Computed values

Within PET-OMAD-S (machine-learned potential), cubic ordered BeTe0.75S0.25 [P-43m] is found to have an atomic volume of 20.0 A^3/atom.

hexagonal Cu3 Sn1 [P6_3/mmc] (constrained to the Ni3Sn lattice) was studied in PBEsol, where its electronic DOS in a window of about ±0.2 eV centered on the Fermi energy equals 0.240 states/eV per atom.

tetragonal Ti1 W2 [I4/mmm] was studied in r2SCAN, where its basal-plane ρe-ph at 300 K equals 12.07 μΩ cm, its ρph(300 K) along c equals 27.78 μΩ cm, its electron-phonon mass enhancement parameter λ equals 0.695 and its electron mean free path at 300 K equals 5.914 nm.

Within PET-OMAD-S (machine-learned potential), HfIr3 [Pm-3m] (-1.2% biaxial strain in the (001) plane) is found to have a strain energy per atom of 5.859 meV per atom and an average in-plane stress (tensile positive) of -5.251 GPa.

Within PBEsol, scheelite-type lead(II) molybdate is found to have a harmonic average of the effective mass of holes over crystal directions of 1.313 m_e, a polycrystalline shear modulus in the Voigt-Reuss-Hill approximation of 26.55 GPa, an E_Hill of 71.22 GPa, an elastic stiffness coefficient c11 of 114.0 GPa and an elastic stiffness coefficient c12 of 69.99 GPa. In experiments on PbMoO4 (I41/a), the shear modulus is 25 GPa (wulfenite, single crystal, 298 K, isotropic average), the Young's modulus is 66 GPa, the C11 is 109 GPa (wulfenite, 298 K) and the C12 is 61.9 GPa (single crystal).

Within HSEsol, wurtzite cadmium sulphide is found to have a calculated bandgap of 2.14 eV. Experimentally, it has a band gap of 2.4 eV (295 K).

Within PBEsol, B1 lead(II) selenide (uniaxial [001] strain of +3.6%) (remark: without LO-TO splitting) is found to have a highest optical phonon frequency at Γ of 53 cm-1. When unstrained PbSe (NaCl type, Fm-3m) is measured, the zone-centre TO phonon is 44 cm⁻¹ (77 K).

Within r2SCAN, fcc titanium is found to have an electron-phonon mass enhancement parameter λ of 1.122 and an electron mean free path at 300 K of 1.704 nm. Experimentally, Ti (hcp, P63/mmc) has an electron–phonon coupling constant of 0.38.

Within HSE06, cubic antiperovskite Ca3NSb (uniaxial [001] strain of +1.2%) is found to have a calculated minimum vertical band gap of 1.093 eV.

alpha-alane (AlH3) (at a pressure of 20 GPa) was studied in PBE0, where its calculated bandgap equals 4.91 eV. Experiment gives AlH3 (R-3c) at ambient pressure an optical gap of 3.72 eV (powder, UV-vis diffuse reflectance absorption edge).

Within PBEsol, rhombohedral Ga3 Ge1 H3 Si2 Sr3 [R3] is found to have a crystal density of 4.577 g/cm^3, a cell length a of 7.216 Å, a lattice parameter c of 14.57 Å, a mean bond length at the Ge site for 3-fold coordination of 2.493 Å and a mean bond length at the Si site for 3-fold coordination of 2.447 Å.

TaVN2 [P-6m2] was studied in rVV10, where its atomic volume equals 10.1 A^3/atom.

Within PBE, trigonal ordered AlP0.5As0.5 [P3m1] (-1.2% equibiaxial strain in (11-20)) is found to have a harmonic average of the effective mass of holes over crystal directions of 0.333 m_e, a strain energy per atom of 3.128 meV per atom and an average in-plane stress (tensile positive) of -1.851 GPa.

cubic Al3 B1 N4 [P-43m] was studied in PET-MAD-S 1.6 (machine-learned potential), where its average lattice thermal conductivity at 300 K equals 103.1 W/m-K and its isotropic average of the lattice thermal conductivity tensor at 300 K in the absence of isotopic disorder equals 104.2 W/m-K.

tetragonal rubidium azide [P4/mmm] (+3% equibiaxial strain in (100)) was studied in PBEsol, where its min. optical phonon freq. at Γ (imag. as negative) equals 83.11 cm-1.

Within r2SCAN, NaSbF6 [Fm-3m] (+3% uniaxial strain along [111]) is found to have an atomic volume of 17.8 A^3/atom. Measurements on unstrained NaSbF6 (Fm-3m) find a volume of 17.13 Å³/atom (diffraction).

Within PBEsol, trigonal Al1 Ba1 Ge1 H1 [P3m1] is found to have a calculated minimum vertical band gap of 1.169 eV.

Within PBE, orthorhombic C1 Mo1 Si1 W1 [Pmm2] is found to have an electronic DOS in a window of about ±0.2 eV centered on the Fermi energy of 0.469 states/eV per atom and an average band velocity magnitude at EF of 3.824 10⁵ m/s.

2H-silicon carbide was studied in HSE06@PBE, where its calculated bandgap equals 3.20 eV. Experimentally, it has a band gap of 3.3 eV (2H, indirect).

Within rev-vdW-DF2, cubic La3 Pb1 Te4 [Pm-3m] is found to have a calculated bandgap of 0.00 eV.

Pt2Al3 [P-3m1] (at 10 GPa) was studied in LDA, where its electronic DOS in a window of about ±0.2 eV centered on the Fermi energy equals 0.170 states/eV per atom.

Within PBE, delta′-NbN [P63/mmc] (-2% biaxial strain in the (0001) plane) is found to have a min. optical phonon freq. at Γ (imag. as negative) of 183.9 cm-1.

Within PBEsol, trigonal C2 Hf1 Ta1 [P-3m1] is found to have a min. optical phonon freq. at Γ (imag. as negative) of 45.79 cm-1, a basal-plane ρe-ph at 300 K of 35.63 μΩ cm, a ρph(300 K) along c of 28.99 μΩ cm, an electron-phonon mass enhancement parameter λ of 0.735 and an electron mean free path at 300 K of 4.222 nm.

trigonal Cu1 Rh1 [P-3m1] (constrained to the RuRh lattice) was studied in r2SCAN, where its in-plane ρλ product equals 6.551 10⁻¹⁶ Ω m² and its (ρλ)_c equals 8.800 10⁻¹⁶ Ω m².